Calculated properties

compound	space group	system	theory	remark	result	experimental value
calcium metaniobate (CaNb₂O₆)	Pbcn	-	AM05	-	volume 12.6 Å³/atom	volume = 12.41 Å³/atom (diffraction)
cubic perovskite lithium barium fluoride	-	-	r²SCANh	-	static permittivity 12.7	static permittivity = 11.71 (cubic)
EuB6	Pm-3m	-	rVV10	-	bulk modulus 157 GPa	bulk modulus = 141 GPa
zinc-blende GaSb	F-43m	-	MS2	-	longitudinal speed of sound 4.14 km/s; transverse speed of sound 2.43 km/s; Debye temperature 260 K	longitudinal speed of sound = 4.26 km/s (298 K), transverse speed of sound = 2.52 km/s, Debye temperature = 265 K (bulk value)
Cs₂MgGe₃Se₈	P2₁2₁2₁	-	HSEsol	-	lattice constant a 7.665 Å; lattice constant b 13.011 Å; lattice constant c 17.662 Å	a = 7.663, b = 12.724, c = 17.772 Å (293 K, diffraction, on the paper's own axes)
Ni₂NbAl	Fm3̄m	-	DFT (PBEsol)	-	lattice constant a 5.927 Å	a = 5.97 Å
L12 trinickel silicide	-	-	revPBE+D3	-	bulk modulus 245 GPa	-
LaPdBi	F-43m	-	vdW-DF3-opt2	-	lattice constant a 6.896 Å	a = 6.82 Å
B2 cobalt aluminide	Pm3̄m	-	rev-vdW-DF2	-	isotropic shear modulus 121 GPa; isotropic Young's modulus 299 GPa; isotropic Poisson's ratio 0.233; elastic constant C11 312 GPa; elastic constant C12 124 GPa; elastic constant C13 124 GPa	Young's modulus = 294 GPa (B2)
EuTiO3	Pm-3m	-	HSE06 hybrid DFT	-	calculated band gap 0.62 eV	-
tantalum(V) nitride (Ta₃N₅)	Cmcm	-	r²SCAN-L	-	energy of formation -1.20 eV/atom	formation enthalpy = -849.8 kJ/mol (powder, high-temperature oxide melt drop solution calorimetry)
tin thiohypodiphosphate (Sn₂P₂S₆)	Pc	structure from r2SCAN relaxation	PBE0	it relaxed far from the starting structure	calculated band gap 3.48 eV	-